DFT results

[MACE-MPA-0+D3(BJ) (machine-learned potential)] GaLuO₃ (R3c, rhombohedral) (remark: without LO-TO splitting): highest optical phonon frequency at Γ = 636 cm⁻¹
[RPBE+D3] GaAs (remark: without LO-TO splitting): highest optical phonon frequency at Γ = 257 cm⁻¹; vs observed: highest zone-centre phonon 268.2 cm⁻¹ (far-infrared ellipsometry)
[DFT (PBE)] NiTa₂ (Fm3̄m, cubic) (remark: without LO-TO splitting): highest optical phonon frequency at Γ = 199 cm⁻¹
[DFT (PBEsol)] calcite-type ScBO₃ (R3̄c, rhombohedral), +2.4% [0001]/[11̄00] shear strain (remark: doubtful: differences from other cells or methods may come from unequal k-meshes, smearings or other settings; without LO-TO splitting): highest optical phonon frequency at Γ = 1217 cm⁻¹
[MACE-MPA-0 (machine-learned potential)] rhombohedral Ni₃S₂, +3% (0001) biaxial strain, out-of-plane dimension fixed (remark: without LO-TO splitting): highest optical phonon frequency at Γ = 255 cm⁻¹; vs observed: unstrained Ni3S2 (R32): highest zone-centre phonon 351 cm⁻¹ (Raman)
[vdW-DF-C09] WVC2 (Pmm2) (remark: without LO-TO splitting): highest optical phonon frequency at Γ = 649 cm⁻¹
[PET-OMat-S (machine-learned potential)] MnPtAs (F4̄3m, cubic) (remark: without LO-TO splitting): highest optical phonon frequency at Γ = 191 cm⁻¹
[WC] LiNiAl₂ (Fm3̄m, cubic) (remark: without LO-TO splitting): highest optical phonon frequency at Γ = 484 cm⁻¹
[DFT (PBEsol)] Al₄PAs₂Sb (Pmm2, orthorhombic) (remark: without LO-TO splitting): highest optical phonon frequency at Γ = 407 cm⁻¹
[SevenNet-0 (machine-learned potential)] Th₂AsPTe₂ (P4̄m2, tetragonal) (remark: without LO-TO splitting): highest optical phonon frequency at Γ = 220 cm⁻¹
[PET-OMAD-S (machine-learned potential)] InGaSb₂ (P3m1, trigonal), -2% strain applied along the [112̄0] axis (remark: without LO-TO splitting): highest optical phonon frequency at Γ = 202 cm⁻¹
[DFT (PBE)] Ga₄PAs₃ (Pmm2, orthorhombic) (remark: without LO-TO splitting): highest optical phonon frequency at Γ = 334 cm⁻¹